First-principles data

LiInSnSe4 (lithium indium tin selenide) (I-4)
functional: r2SCAN+rVV10
heat of formation: -0.75 eV/atom

NaNd(SeO4)2 (P-1)
functional: DFT-HSE06
remark: 4f levels left out
theoretical minimum direct band gap: 5.85 eV

CuHg2BS4 (I-4)
functional: DFT-r2SCAN
lowest formation energy of an A_B + B_A antisite defect pair: 0.37 eV

murashkoite (iron monophosphide)
functional: DFT-r2SCAN
cell volume per atom: 11.3 Å^3/atom
lab value: volume 11.80 Å³/atom (diffraction)

Nd4GeS3 (I4/mmm)
functional: r2SCAN+rVV10
remark: 4f moments left out
net magnetic moment μ: 0.00 μB per atom

Bi3B5O12 (Pnma)
functional: DFT-HSE06
theoretical minimum direct band gap: 4.91 eV

ordered Mg0.4Cd0.6Se (I-4m2)
functional: derived from HSE06, and from the study of doping limits (r2SCAN+rVV10, against HSE06's band edges)
width of the Fermi-level window between the doping limits: 2.72 eV

Ba7In3O2 (Cmmm), (010) surface
functional: RPBE
E_ads(H) from RPBE: -0.58 eV

ScSnO (scandium tin oxide) (P4/nmm), (001) face
functional: DFT-r2SCAN
remark: on the Sc side of (001), with the saddle 0.42 eV below the gas
dissociative adsorption barrier of gas-phase NH3 (r2SCAN): 0.00 eV

CaBi4O9 (calcium bismuth oxide) (P2/c), (111) face
functional: DFT-r2SCAN
H adsorption energy at an anion site: -1.73 eV

Ag6In intermetallic (C2/m)
functional: DFT-r2SCAN
cell volume per atom: 17.9 Å^3/atom

Pr2NiIr3 intermetallic (R-3m), (0001) face, slab: large
functional: RPBE
CO adsorption energy using the revised PBE functional of Hammer, Hansen and Nørskov: -2.48 eV

La2Ir2Ga intermetallic (C2/c), (010) face
functional: DFT-r2SCAN
specific surface energy: 1.07 J m⁻²

IrPTe (Pbca)
functional: DFT-r2SCAN
crystallographic density D_x: 10.25 g/cm³
E_hull (compound itself excluded from the hull): 36 meV atom⁻¹
cohesion energy: 4.81 eV/atom

Ir3Zn5 intermetallic (Cmmm), (221) face
functional: DFT-r2SCAN
vacuum work function: 4.89 eV

SrV3O9 (strontium vanadium oxide) (C2221)
functional: DFT-r2SCAN
shear modulus μ: 11 GPa
elastic modulus (E): 30 GPa